DFT-r2SCAN run on AlCu7 (space group Fm-3m), (100) surface plane finished: surface energy per unit area = 1.73 J/m^2
DFT-r2SCAN run on GaHg2CuS4 (space group I-4) finished: energy separation to the next conduction band at the CBM = 2.18 eV, smallest separation ΔE_min to the next band for near-edge hole states = 0.00 eV, smallest principal effective mass of holes = 0.90 m₀, highest hole effective mass in any crystal direction = 0.97 m₀, depth of the highest opposite-spin valence state below the valence band maximum = 0.00 eV, VB1–VB2 splitting at the VBM = 0.00 eV
vdW-DF3-opt2 run on rhombohedral NdOF (space group R-3m) finished: mean atomic volume = 14.9 A^3/atom; vs experiment: volume = 14.74 Å³/atom (diffraction)
DFT-r2SCAN run on Ga16Ag15TlSe24S8 (space group P1), (121) surface plane (remark: perhaps lowered by a distortion) finished: surface energy per unit area = 0.46 J/m^2
DFT-r2SCAN run on La2Ni3Rh (space group R-3m) finished: mean atomic volume = 16.8 A^3/atom
DFT-r2SCAN run on FeGeSi30 (space group P1), (111) surface plane, spin-paired calculation (remark: may be polar) finished: surface energy per unit area = 1.51 J/m^2
DFT-r2SCAN run on AlIrSc (space group Pnma), (011) surface plane finished: surface energy per unit area = 1.72 J/m^2
DFT-r2SCAN run on BiPd2Sc5 (space group I4/mcm) finished: net spin moment = 0.00 μB per atom
DFT-r2SCAN run on CaBPO5 (space group P3121) finished: bulk modulus = 107 GPa
r2SCAN+U run on Rb7Na4Ce4SnF24 (space group P1) finished: calculated density = 4.11 g/cm³, energy relative to competing phases = 90 meV per atom
DFT-r2SCAN run on HoPr3O6 (space group R-3) (remark: 4f moments left out) finished: net spin moment = 0.00 μB per atom
r2SCAN+rVV10 run on BiLuTe3 (space group R-3m) finished: bulk modulus = 28 GPa
r2SCANh run on Mg23Zn8GeS32 (space group P-42m) finished: net spin moment = 0.00 μB per atom
r2SCAN+rVV10 run on MoPd3 (space group R-3m), (0001) surface finished: surface energy per unit area = 1.75 J/m^2
DFT-r2SCAN run on Nb4TaBa2O9 (space group P4/mmm) finished: bulk modulus = 194 GPa
r2SCAN+rVV10 run on BiGd3O3 (space group C2/m) finished: mean atomic volume = 19.4 A^3/atom
r2SCAN+U run on Fe7Ca2O11 (space group C2/m) finished: calculated direct band gap = 0.80 eV
DFT-HSE06 run on Zn2CaF6 (space group P-31m) finished: calculated direct band gap = 7.59 eV
DFT-r2SCAN run on IrPtO4 (space group Cmmm), (010) surface plane finished: WF = 6.68 eV
DFT-r2SCAN run on Zn4Hg4Mg8TeS15 (space group Cm), (51-1) surface plane finished: surface energy per unit area = 0.48 J/m^2
DFT-HSE06 run on Nd2Zr2O7 (space group Fd-3m) (remark: 4f levels left out) finished: calculated direct band gap = 5.17 eV, calculated Eg^SOC = 5.12 eV
HSE06+D3 run on Al5As3S3 (space group Pmm2) finished: calculated VBM–CBM gap = 2.15 eV
DFT-HSE06 run on Sc7La8CaO24 (space group P-1) finished: mean atomic volume = 13.5 A^3/atom
DFT-r2SCAN run on Pr5Si3 (space group I4/mcm), (102) surface plane finished: surface energy per unit area = 0.95 J/m^2